formula, space group, system, measured, theory, remark, result
PbBr2 (lead dibromide), Pnma, on the lattice of PbCl2, -, DFT-PBEsol, -, min. optical phonon freq. at Γ (imag. as negative) 32.14 cm⁻¹; ε∞ (isotropic average) 7.435; directionally averaged long-wavelength refractive index 2.727
Ta5Ni4P4, I4/m, -, -, DFT-PBE, -, net magnetic moment μ 0.00 μB/atom
SiGe, P63/mmc, -, -, DFT-PBE, -, "near-Fermi-level density of states (DOS, window half-width ≈ 0.2 eV) 0.362 states/eV per atom; average electron speed at the Fermi level 11.19 10⁵ m/s"
LuScAl2O6, R3, -, -, DFT-PBEsol, -, volume per atom 9.9 Å^3/atom
cubic rubidium trifluorozincate, -, +1.5% biaxial strain in the (111) plane, -, WC+SOC, -, electron effective mass m* 0.41 mₑ
ordered In0.5Ga0.5AlO3, Cm, +1.5% biaxial strain in the (100) plane, -, PBE+D3(BJ), -, electron effective mass m* 0.30 mₑ
TiVO4, P-421m, -3% uniaxial strain along [110], -, SevenNet-l3i5 (machine-learned potential), -, volume per atom 10.3 Å^3/atom
RuBi2FeO6, R3, -, -, PET-OMat-S (machine-learned potential), -, bulk modulus K 104 GPa
cubic niobium(IV) carbide, -, on the lattice of NbN, unstrained NbC (Fm-3m): bulk modulus 296 GPa, DFT-PBE, -, bulk modulus K 362 GPa
ordered Ag3CrO4Br0.5Cl0.5, P4mm, -, -, DFT (LDA), -, ΔEf -1.06 eV/atom
ordered LiNb0.5Ta0.5O3, R3, -, -, PBE0@PBE, -, theoretical minimum direct energy gap 6.754 eV
Pb3SiO, Pm-3m, -, -, DFT-PBEsol, -, volume per atom 23.6 Å^3/atom
InGaAl2P4, R3m, -2% biaxial strain in the (0001) plane, -, DFT-PBEsol, -, theoretical VBM–CBM gap 0.89 eV
L21 TiCo2Mn, -, -, -, DFT-PBE, without LO-TO splitting, highest phonon wavenumber at q = 0 (without LO–TO splitting) 253 cm⁻¹
33R-SiC, R3m, -, band gap 3.0 eV (33R), GFN1-xTB (tight binding), -, theoretical VBM–CBM gap 2.28 eV
KCrS2 (potassium chromium disulfide), R-3m, -2.4% biaxial strain in the (0001) plane, "unstrained KCrS2 (R-3m): ordered moment 3.04 μB (powder, for Cr, neutron diffraction)", DFT (LDA), -, largest local spin magnetic moment μ_spin 2.873 Bohr magnetons
Fe4N (tetrairon mononitride), P-43m, -, "Fe4N (Pm-3m): saturation moment per atom 1.8 μB (approximate, magnetometer)", DFT-PBEsol, -, net magnetic moment μ 1.66 μB/atom
Gd3CSb, Pm-3m, -, -, DFT-PBE, -, volume per atom 24.0 Å^3/atom
HfNbAlC, P-3m1, -, -, DFT-PBE, -, "near-Fermi-level density of states (DOS, window half-width ≈ 0.2 eV) 0.329 states/eV per atom"
ordered GeS0.5Se1.5, C2, -, -, DFT-PBE, -, volume per atom 28.6 Å^3/atom
Ir5Ni2Pt, Pm, at 6 GPa, -, DFT (r2SCAN), -, "near-Fermi-level density of states (DOS, window half-width ≈ 0.2 eV) 1.258 states/eV per atom"
ordered Rb0.5Li0.5TaO3, P4/mmm, -, -, SevenNet-l3i5 (machine-learned potential), -, VRH shear modulus G 101.0 GPa; VRH Young's modulus 257.6 GPa; Poisson's ratio (Voigt–Reuss–Hill average) 0.275; longitudinal wave velocity of the polycrystalline aggregate 6.793 km s⁻¹; shear sound speed (polycrystalline) 3.786 km s⁻¹; θD^el 534.3 K
ordered SnS1.5Se0.5, -, "free-standing 2D crystal, +3% uniaxial strain along a shortest lattice vector", -, DFT-PBEsol, -, ΔE vs. the undeformed cell 6.653 meV/atom; 2D uniaxial stress σ (positive in tension) 1.784 N/m
AlH3, R-3c, -2.4% biaxial strain in the (0001) plane, -, DFT-PBE, doubtful, harmonic average of the effective mass of holes over crystal directions 1.506 mₑ